Within r2SCAN, orthorhombic YbMgGe (No. 62) is found to have a D_calc of 6.70 g/cc, a ΔE vs. competing phases of 10 meV/atom, an E_coh per atom of 3.20 eV atom⁻¹ and a total density of states (TDOS) at E_F of 0.69 per eV per atom. Within r2SCANh, monoclinic boron disulfide (BS2) (No. 8) is found to have a volume of 22.8 Å³/atom. As measured, BS2 (P21/c) has a volume of 21.33 Å³/atom (diffraction). Within PBE with spin-orbit coupling, by independent particles and with the shift to HSE06's gap, at 589 nm, Pb(SCN)Cl (P-1) (gap: HSE06, wavelength: 589, thickness: 500) is found to have an index of refraction at λ = 589 nm with spin–orbit interaction (if hν is below the direct bandgap) of 2.44 and a birefringence at 589 nm (if below the direct band gap, with SOC) of 0.748. tetragonal LaZn11 (No. 141) was studied in r2SCAN, where its magnetization M equals 0.00 μB per atom. Within G₀W₀@r2SCAN, rhombohedral MgTeCl6 (No. 146) (gap: G0W0, wavelength: 226, thickness: 500) is found to have a calculated G0W0 band gap to which the spectrum is shifted of 4.96 eV. orthorhombic V2CuSi2 (No. 71) was studied in r2SCAN, where its maximum atomic magnetic moment μ_max equals 0.91 Bohr magnetons, its magnetization equals 0.00 T, its absolute spin polarisation at the Fermi level equals 0.0 % and its FM stabilisation energy against the most favourable competing order equals -28 meV per magnetic atom. Within HSE06, LiGeSbTe3 (R3m) is found to have a calculated lowest direct bandgap of 1.32 eV. Ge4TeSe3 (P3m1) was studied in r2SCAN+D4, where its electron effective mass for density of states calculations equals 0.77 m0, its minimum CB to CB+1 separation ΔE_min around the CBM equals 0.19 eV, its minimum directional electron effective mass equals 0.24 m0, its heaviest principal electron mass equals 1.02 m0, its vertical energy gap from the conduction band edge to the next band up equals 0.92 eV and its hole density-of-states effective mass equals 1.67 m0.